[MS2] CoPd (space group Pmma), +3% biaxial strain in the (001) plane, other dimensions held: DOS near E_F (about ±0.2 eV) = 0.648 states/eV per atom, mean magnitude of the group velocity on the Fermi surface = 4.135 10⁵ m/s, spin polarisation of the electronic states near the Fermi level = -55.65 %, maximum site-projected spin moment = 2.054 Bohr magnetons [experimental value: unstrained CoPd (alloy, Fm-3m): ordered moment = 2 μB (for Co, neutron diffuse scattering)]
[r2SCAN] NiPd2CuSn4 (space group C2/m), -1.2% uniaxial strain along [001]: atomic volume = 18.9 A^3/atom
[PBEsol] cubic chromium monosilicide (space group P2₁3), -4.5% uniaxial strain along [110], other dimensions held: DOS near E_F (about ±0.2 eV) = 1.007 states/eV per atom, strain energy E_s = 33.49 meV atom⁻¹, σ (uniaxial, tension positive) = -20.92 GPa
[PBEsol] Mg2Pd (space group Fm-3m): DOS near E_F (about ±0.2 eV) = 0.323 states/eV per atom, mean magnitude of the group velocity on the Fermi surface = 10.10 10⁵ m/s, Hill-averaged shear modulus G_H = 20.36 GPa, E_Hill = 55.05 GPa, C11 = 98.61 GPa, C12 = 43.46 GPa
[rev-vdW-DF2] monoclinic MnPdSeS₃ (space group Cm), -0.8% uniaxial strain along [010]: atomic volume = 17.9 A^3/atom
[PBEsol] CaAl2S4 (space group I422), -1.6% uniaxial strain along [100]: CBM effective mass = 0.47 m₀
[rVV10] tetragonal carbon dioxide (space group P4₂/mnm): C33 = 15.20 GPa, C44 = 8.33 GPa, Poisson's ratio (Hill) = 0.301 [experimental value: CO2 (Pa-3): Poisson's ratio = 0.26 (80 K)]
[SCAN] orthorhombic HgZn₄S₃Se₂ (space group Imm2): theoretical smallest valence-to-conduction band gap at the same k-point = 1.319 eV